Calculated properties

Task: estimate the GGA-PBE result for TbZn in Pm-3m.
Answer: V/N 23.0 Å3/atom
Experiment gives it a volume of 22.58 Å³/atom (diffraction).

Task: estimate the r2SCAN+rVV10 result for Cs1 Pt4 Sb2 in Cmmm, No. 65.
Answer: V/N 24.0 Å3/atom

Q: What does r²SCAN give for La2 Mg1 O6 Re1 in R-3, No. 148?
A: The V/N is 12.5 Å3/atom.

Task: estimate the r²SCAN result for Li2 Mg1 S4 Sn1 in Pc, No. 7.
Answer: V/N 22.4 Å3/atom

Task: estimate the GGA-PBE result for yttrium oxyhydroxide in Pca21, No. 29.
Answer: V/N 10.9 Å3/atom

Task: estimate the r2SCAN+U result for Sr3Cr2O8 in C2.
Answer: V/N 13.8 Å3/atom
Experiment gives Sr3Cr2O8 (R-3m) a volume of 13.89 Å³/atom (diffraction).

Q: What does r2SCAN+rVV10 give for Cd1 Na2 S2 in P21/c, No. 14?
A: The V/N is 23.0 Å3/atom.

Q: What does r²SCAN give for Sr2MnReO6 in P21/c?
A: The V/N is 12.7 Å3/atom.

Task: estimate the r²SCAN result for Ag1 Sb1 Sr2 in Fm-3m, No. 225.
Answer: V/N 31.3 Å3/atom

Task: estimate the r²SCAN result for Cu2 Fe1 Hf1 S4 in Pc, No. 7.
Answer: V/N 18.9 Å3/atom

Task: estimate the r2SCAN+U result for Br2 Fe1 I2 Rb2 in P21212, No. 18.
Answer: V/N 49.5 Å3/atom

Q: What does r2SCAN+U give for Fe8 Ge3 O16 in P1, No. 1?
A: The V/N is 10.8 Å3/atom.